First-principles data

Formula & Space group & Case & Theory & V/N [Å³/atom] & expt. \\
\hline
LuAl & Pm$\bar{3}$m, No. 221 & - & HSE & 21.8 & - \\
PtPbAsO$_6$ & P312, No. 149 & - & GGA-PBEsol & 12.7 & - \\
Hf$_2$VNbN$_4$ & P3m1, No. 156 & - & r2SCAN+rVV10 & 10.6 & - \\
NaCuHgSnSe4 & I-4 & +2.4% biaxial strain in the (110) plane & r2SCAN+rVV10 & 27.7 & - \\
RbCsMgCl4 & I4mm & - & rSCAN & 30.1 & - \\
Ga4PAs2Sb & I-4 & - & GGA-PBEsol & 23.3 & - \\
GaPSSe3 & P1 & +1.5% biaxial strain in the (001) plane & vdW-DF3-opt1 & 24.7 & - \\
lead metasilicate & Pm$\bar{3}$m, No. 221 & (001) biaxial strain, ε = -1.5% & GGA-PBEsol & 10.1 & unstrained PbSiO3 (P2/c): volume 14.93 Å³/atom (diffraction) \\
LiAlI4 & I-4 & - & r²SCAN & 41.4 & - \\
Ni2PdS4 & Cmmm & - & GGA-PBEsol & 15.0 & - \\
CdSnPAs & I2$_1$2$_1$2$_1$, No. 24 & (100) biaxial strain, ε = +1% & PET-OMAD-S (machine-learned potential) & 26.7 & - \\
germanium diselenide & P6$_3$mc, No. 186 & - & vdW-DF-cx & 22.8 & - \\
PdPtSi & F-43m & - & BLYP & 16.7 & - \\
tantalum nitride & I4$_1$md, No. 109 & - & r²SCAN & 10.8 & TaN (P6/mmm): volume 11.31 Å³/atom (diffraction) \\
Mg2Zn2SnSiO8 & C2/m & - & r²SCAN & 10.5 & - \\
Be3MgSeTe3 & R3m & -2.4% uniaxial strain along [0001] & r²SCAN & 23.4 & - \\